Q: What does PBEsol give for tetragonal Sr2ZrHfO6 (strontium zirconium hafnium oxide) (space group #99)?
A: The average volume per atom is 14.0 A^3/atom.

Task: estimate the PBEsol result for tetragonal NbTiN2 (niobium titanium nitride) (space group #123).
Answer: average volume per atom 10.0 A^3/atom

Q: What does PET-OMat-S (machine-learned potential) give for tetragonal Mn2Fe2PtNi5 intermetallic (space group #99) (-0.5% uniaxial strain along [001])?
A: The average volume per atom is 12.1 A^3/atom.

Q: What does PBEsol give for V2WP3 (space group P-62c)?
A: The average volume per atom is 13.4 A^3/atom.

Q: What does SevenNet-0 (machine-learned potential) give for monoclinic Cd3Ga2SnO8 (cadmium gallium tin oxide) (space group #8)?
A: The average volume per atom is 13.4 A^3/atom.

Task: estimate the WC result for HfNiSi2 (space group Pmn21).
Answer: average volume per atom 13.9 A^3/atom

Task: estimate the PBE+D3(BJ) result for LaNbS4 (space group Cm) (at 0.5 GPa).
Answer: average volume per atom 22.2 A^3/atom

Task: estimate the MACE-MPA-0 (machine-learned potential) result for orthorhombic Pt2NiAg2Cu7 intermetallic (space group #47).
Answer: average volume per atom 13.6 A^3/atom

Task: estimate the PET-OMat-S (machine-learned potential) result for orthorhombic Al2SeS (space group #31) (+0.8% uniaxial strain along [100]).
Answer: average volume per atom 25.4 A^3/atom

Task: estimate the r2SCAN+D3(BJ) result for monoclinic ZrSe2 (zirconium selenide) (space group #14).
Answer: average volume per atom 23.2 A^3/atom

Q: What does MACE-MPA-0 (machine-learned potential) give for monoclinic InAl3O6 (indium aluminum oxide) (space group #12)?
A: The average volume per atom is 11.1 A^3/atom.

Task: estimate the RPBE result for orthorhombic In2Ga2SeTe3 (space group #42) (+1.5% biaxial strain in the (100) plane).
Answer: average volume per atom 33.6 A^3/atom

Task: estimate the GFN1-xTB (tight binding) result for cubic SiC7 (space group #215).
Answer: average volume per atom 7.0 A^3/atom

Task: estimate the LDA result for D022 TiAl3.
Answer: average volume per atom 15.1 A^3/atom

Task: estimate the MACE-MPA-0 (machine-learned potential) result for CrVO4 (space group Cmmm) (started as Cmmm).
Answer: average volume per atom 10.2 A^3/atom
In the lab, CrVO4 (Cmcm) shows a volume of 11.38 Å³/atom (diffraction).

Task: estimate the rev-vdW-DF2 result for monoclinic PtWSe4 (platinum tungsten selenide) (space group #10).
Answer: average volume per atom 21.6 A^3/atom

Q: What does PBEsol give for Sn2HfTiO6 (space group I4mm) (at 12 GPa)?
A: The average volume per atom is 12.2 A^3/atom.

Q: What does PBE give for orthorhombic Al3InN4 (aluminum indium nitride) (space group #38) (Imm2 order)?
A: The average volume per atom is 11.9 A^3/atom.

Q: What does PET-OMAD-S (machine-learned potential) give for rhombohedral Ag2Cl3 (silver chloride) (space group #167)?
A: The average volume per atom is 21.8 A^3/atom.

Task: estimate the PBEsol result for Hg2SSe (space group R-3m).
Answer: average volume per atom 21.7 A^3/atom

Q: What does WC give for orthorhombic Nb2O5 (niobium oxide) (space group #65) (+2.4% uniaxial strain along [100])?
A: The average volume per atom is 14.0 A^3/atom.
Experiment gives unstrained Nb2O5 (C2/c) a volume of 11.91 Å³/atom (diffraction).

Q: What does SevenNet-l3i5 (machine-learned potential) give for PtLiSi (space group F-43m)?
A: The average volume per atom is 15.7 A^3/atom.

Q: What does PBE give for orthorhombic NbOTe (space group #65)?
A: The average volume per atom is 18.9 A^3/atom.

Task: estimate the PBE+U result for spinel MnIn2O4.
Answer: average volume per atom 13.8 A^3/atom

Q: What does PBEsol give for rhombohedral Pd3Zn intermetallic (space group #166)?
A: The average volume per atom is 14.1 A^3/atom.

Task: estimate the PBE result for orthorhombic RuTa2NbO8 (ruthenium tantalum niobium oxide) (space group #65).
Answer: average volume per atom 11.7 A^3/atom

Task: estimate the PET-MAD-S 1.6 (machine-learned potential) result for TaZrTi2Si8 (space group Amm2).
Answer: average volume per atom 14.8 A^3/atom

Task: estimate the r2SCAN result for TiZr2Ta5Si4 (space group Cmm2).
Answer: average volume per atom 16.7 A^3/atom

Q: What does PBE+D3(BJ) give for cubic ZrCl (zirconium chloride) (space group #216)?
A: The average volume per atom is 23.4 A^3/atom.
When ZrCl (R-3m) is measured, the volume is 22.37 Å³/atom (diffraction).

Q: What does rigid-ion Morse (force field) give for theta-Al2O3 (space group #12) (+1% biaxial strain in the (001) plane)?
A: The average volume per atom is 9.0 A^3/atom.
As measured, unstrained Al2O3 (C2/m) has a volume of 9.37 Å³/atom (diffraction).

Task: estimate the r2SCAN result for Na6PbO5 (space group I4mm).
Answer: average volume per atom 13.7 A^3/atom
Measurements on it find a volume of 13.72 Å³/atom (diffraction).

Task: estimate the PBE result for cubic Cs2PbF6 (cesium lead fluoride) (space group #225) (at 1 GPa).
Answer: average volume per atom 22.1 A^3/atom